Computed values

LAK run on TiMoCu (F-43m, cubic), in the unit cell of TiMoAl finished: density of electronic states g(E) within roughly 0.2 eV on either side of the Fermi level = 0.198 states/eV per atom, ⟨v_F⟩ = 3.028 10⁵ m/s, spin polarization around the Fermi energy = 8.99 %, maximum local spin moment = 1.725 μB
DFT-PBE run on LiBO2 (I-42d, tetragonal), -1.5% strain along the [001] axis, no transverse cell relaxation finished: calculated lowest direct band-gap energy E_dir = 7.510 eV [measured: unstrained LiBO2 (P21/c): optical gap = 7.56 eV (vacuum-UV transmission cutoff)]
DFT-PBEsol run on Tl3VSe4 (I-43m, cubic), -4.5% (001) biaxial strain finished: density = 7.716 g/cm³, avg. NN distance r_NN = 2.569 angstrom, shortest bond length from Se to its first coordination sphere = 2.270 angstrom, largest Se–ligand distance in the first coordination shell = 2.270 angstrom, ε_⊥ (normal to the (001) plane) = 3.357 %
PET-MAD-S 1.6 (machine-learned potential) run on rock-salt HfC, sheared by +3.38% between the [001] and [110] axes (remark: without LO-TO splitting) finished: highest-frequency Γ mode without LO–TO splitting = 421 cm^-1
PBE+D3(BJ) run on Ta2Mo2S5Se3 (Pm), +4.5% shear strain between [100] and [010] (remark: doubtful) finished: density of electronic states g(E) within roughly 0.4 eV on either side of the Fermi level = 0.466 states/eV per atom
PET-OMat-S (machine-learned potential) run on IrCuAl2 (P4/mmm), -2% biaxial strain in the (100) plane finished: average volume per atom = 13.4 Å^3/atom
DFT (r2SCAN) run on Ti2WMoC4 (C2/m, monoclinic) finished: shortest bond length from Ti to its first coordination sphere = 2.158 angstrom, largest Ti–ligand distance in the first coordination shell = 2.170 angstrom
rev-vdW-DF2 run on YSbTe4 (P-6m2, hexagonal) finished: density of electronic states g(E) within roughly 0.2 eV on either side of the Fermi level = 0.532 states/eV per atom
r2SCAN+rVV10 run on tetragonal Bi2Pd, -3.6% uniaxial deformation along [110] finished: density of electronic states g(E) within roughly 0.2 eV on either side of the Fermi level = 0.400 states/eV per atom, ⟨v_F⟩ = 8.816 10⁵ m/s, axial stress under uniaxial loading (tensile positive) = -1.720 GPa
DFT (r2SCAN) run on Y2TaNbO8 (C2, monoclinic), +1.5% uniaxial deformation along [001] finished: orientationally averaged effective hole mass (harmonic average) = 1.753 mₑ
DFT-PBEsol run on AgIn2Sn2 (I4mm), -0.75% biaxial strain in the (001) plane finished: cell length a = 3.226 angstrom, lattice parameter c = 22.86 angstrom, density = 8.029 g/cm³, avg. NN distance r_NN = 3.091 angstrom, shortest bond length from Sn to its first coordination sphere = 3.021 angstrom, largest Sn–ligand distance in the first coordination shell = 3.411 angstrom
DFT-PBE run on epsilon-HfH2 (I4/mmm, tetragonal) finished: lowest zone-centre optic mode frequency (negative when imaginary) = 1013 cm^-1
MACE-MPA-0 (machine-learned potential) run on SrCuOS (Pmmm, orthorhombic) finished: enthalpy of formation = -1.26 eV per atom
DFT (LDA) run on Ti3Si5C8 (P-4, tetragonal) finished: orientationally averaged effective hole mass (harmonic average) = 1.367 mₑ
rev-vdW-DF2 run on GeSe (Ibam, orthorhombic) finished: energy relative to the rock-salt phase = 102.0 meV atom⁻¹
DFT-PBE run on Hf3Si3N8 (Imm2, orthorhombic) (remark: doubtful: it includes the strain energy of another functional's geometry) finished: enthalpy of formation = -1.06 eV per atom
vdW-DF-cx run on B2 VRu finished: incompressibility = 270 GPa
SevenNet-l3i5 (machine-learned potential) run on NiFe (Pm-3m, cubic) (remark: doubtful: the cell is unstable against strain in DFT) finished: single-crystal elastic constant C11 = 178.0 GPa, single-crystal elastic constant C12 = 194.8 GPa, single-crystal elastic constant C44 = 133.7 GPa
DFT-PBEsol run on Cd2SeTe (P-4m2, tetragonal), +1% (001) biaxial strain (remark: without LO-TO splitting) finished: highest-frequency Γ mode without LO–TO splitting = 168 cm^-1
DFT-PBEsol run on TaNbAsP (Imm2), +2% biaxial strain in the (001) plane, other dimensions held finished: calculated electronic band gap = 0.00 eV
DFT (LDA) run on In4PBi3 (Amm2, orthorhombic), +0.5% uniaxial deformation along [010] finished: cell length a = 4.357 angstrom, lattice parameter b = 10.92 angstrom, lattice parameter c = 8.834 angstrom, density = 8.824 g/cm³, avg. NN distance r_NN = 2.865 angstrom, shortest bond length from P to its first coordination sphere = 2.676 angstrom
PET-MAD-S 1.6+D3(BJ) (machine-learned potential) run on Y2Sc2AlN5 (Cm, monoclinic), -3.6% uniaxial deformation along [100] finished: average volume per atom = 12.0 Å^3/atom
MEAM (force field) run on MnFeCo6 (P4/mmm, tetragonal), -1.6% (110) biaxial strain finished: strain-induced change in total energy = 6.216 meV atom⁻¹, average in-plane stress (tensile positive) = -5.585 GPa
DFT-PBEsol run on Be2Cd3S4Te (I-4m2, tetragonal) finished: orientationally averaged effective hole mass (harmonic average) = 0.408 mₑ, Hill shear modulus = 18.46 GPa, Young's modulus E in the Hill approximation = 50.72 GPa, single-crystal elastic constant C11 = 105.6 GPa, single-crystal elastic constant C12 = 34.92 GPa